First-principles data

compound; symmetry; system; measured; theory; remark; top zone-centre optical mode [1/cm]
orthorhombic FeSe2; -; +1% biaxial strain in the (010) plane; -; WC; without LO-TO splitting; 312
GaAlNP; P3m1; -; -; PBEsol; without LO-TO splitting; 664
InSe; -; nanosheet, +1% biaxial strain in its plane; -; LDA; without LO-TO splitting; 230
ordered Cd0.75Hg0.25S0.5Se0.5; Pmm2; -; -; PBEsol; without LO-TO splitting; 270
SrPbTi2O6; P4/mmm; +2.25% biaxial strain in the (001) plane, other dimensions held; -; PET-MAD-S 1.6 (machine-learned potential); without LO-TO splitting; 696
TaNbC2; P4/mmm; -; -; PET-OMat-S (machine-learned potential); without LO-TO splitting; 573
CsCuMoS4; F-43m; -; -; PBEsol; without LO-TO splitting; 528
CdCl2; R-3m; +1.5% shear strain between [1-100] and [0001]; -; optB88-vdW; without LO-TO splitting; 225
ZnSO4; F-43m; at 4.5 GPa; -; PET-OMat-S (machine-learned potential); without LO-TO splitting; 1172
Sr2SeSO6; Pm; -; -; SevenNet-l3i5 (machine-learned potential); without LO-TO splitting; 891
ordered Si0.5Ge2.5N4; I-4; -; -; PET-MAD-S 1.6 (machine-learned potential); without LO-TO splitting; 881
InGaSe2; P-6m2; -; -; PBE+D3(BJ); without LO-TO splitting; 290
LaTi2NbO7; Cmcm; -; -; MACE-MPA-0 (machine-learned potential); without LO-TO splitting; 610
ordered Si0.5Ge0.5; P-3m1; -; Si0.5Ge0.5 (diamond-type random alloy, Fd-3m): highest zone-centre phonon = 490 cm⁻¹ (film, 300 K, Raman scattering); PBE; without LO-TO splitting; 467
MoSeTe; -; nanosheet, +1.2% biaxial strain in its plane; -; PBEsol; without LO-TO splitting; 323
ordered Ba0.5Sr0.5F2; R-3m; -; -; PET-MAD-S 1.6 (machine-learned potential); without LO-TO splitting; 305